Formula  Symmetry  System  Theory  Remark  Result  expt.
Mo3WS2Se6  Pmm2, no. 25  vanadium on the Mo site (site 2 of 3), 1-in-6 replacement  PBEsol  -  calculated maximum bandgap in the neighbourhood of the Fermi energy 0.617 eV; calculated occupied-unoccupied gap 0.000 eV  -
stannite-type SnHgCu2S4  -  Pb on the Hg site, 1-in-4 replacement  HSE06  -  calculated maximum bandgap in the neighbourhood of the Fermi energy 0.680 eV; calculated occupied-unoccupied gap 0.680 eV  undoped SnHgCu2S4 (I-42m): band gap 0.9 eV (powder, diffuse reflectance)
AlInPAs  Pmm2, no. 25  neutral Al vacancy defect (next to 4 As), 32 atoms per supercell  HSE06  doubtful: the moment doesn't fit the electron count, so bands are partly filled on this k-mesh  calculated maximum bandgap in the neighbourhood of the Fermi energy 0.953 eV; calculated occupied-unoccupied gap 0.000 eV; total spin moment ms of the cell 2 μB; highest spin moment of any atom 0.339 μB  -
24R-SiC  -  -  r²SCAN+D3(BJ)  -  calculated maximum bandgap in the neighbourhood of the Fermi energy 2.092 eV; calculated occupied-unoccupied gap 2.092 eV  band gap 2.73 eV (24R, indirect, exciton energy gap (exciton binding energy not added), low temperature, optical absorption and luminescence)
GaIn2Sc2N5  Immm, no. 71  -  SCAN0  -  calculated maximum bandgap in the neighbourhood of the Fermi energy 2.971 eV; calculated occupied-unoccupied gap 2.971 eV  -
LiAgAl2S4  I-4  -  HSE06  -  calculated maximum bandgap in the neighbourhood of the Fermi energy 3.912 eV; calculated occupied-unoccupied gap 3.912 eV  -
Al5In3P8  R3m, no. 160  Ni on the Al site (site 4 of 5), 1-in-20 replacement  HSE06  -  calculated maximum bandgap in the neighbourhood of the Fermi energy 0.642 eV; calculated occupied-unoccupied gap 0.374 eV; total spin moment ms of the cell 3 μB; highest spin moment of any atom 1.533 μB  -
Be2MgP2  P-3m1, no. 164  -  HSE06  -  calculated maximum bandgap in the neighbourhood of the Fermi energy 1.274 eV; calculated occupied-unoccupied gap 1.274 eV  -
In2Ga2S3Te3  -  P substituting for S (site 1 of 3) in a sheet, 1 in 6  r²SCAN+SOC  -  calculated maximum bandgap in the neighbourhood of the Fermi energy 0.396 eV; calculated occupied-unoccupied gap 0.000 eV  -
Al3GaSb4  Pmm2, no. 25  Te on the Sb site (next to 3 Al and 1 Ga), 1-in-16 replacement  HSE06  doubtful: the k-mesh, or the interpolation on it, may be too coarse  calculated maximum bandgap in the neighbourhood of the Fermi energy 1.332 eV  -
PtSi3As2  P1  -  HISS  -  calculated maximum bandgap in the neighbourhood of the Fermi energy 1.088 eV; calculated occupied-unoccupied gap 1.088 eV  -
AlAgSiTe4  I-4, no. 82  neutral native Te interstitial, 35 atoms per supercell  PBEsol0  -  calculated maximum bandgap in the neighbourhood of the Fermi energy 2.096 eV; calculated occupied-unoccupied gap 2.096 eV  -
Zn2Hg2MgTe5  Cm, no. 8  neutral Hg on the Zn site (site 1 of 2), 30 atoms per supercell  HSE06  -  calculated maximum bandgap in the neighbourhood of the Fermi energy 0.992 eV; calculated occupied-unoccupied gap 0.992 eV  -
VAgF6  R-3, no. 148  -  r²SCAN+rVV10  -  calculated maximum bandgap in the neighbourhood of the Fermi energy 1.171 eV; calculated occupied-unoccupied gap 1.171 eV  -
MgZn2O3  P-3m1  -  r²SCAN  -  calculated maximum bandgap in the neighbourhood of the Fermi energy 2.581 eV; calculated occupied-unoccupied gap 2.581 eV  MgZn2O3 (alloy, P63mc): band gap 3.99 eV (film, optical transmission)
YFBr2  -  sheet  HSE12s  -  calculated maximum bandgap in the neighbourhood of the Fermi energy 5.127 eV; calculated occupied-unoccupied gap 5.127 eV  -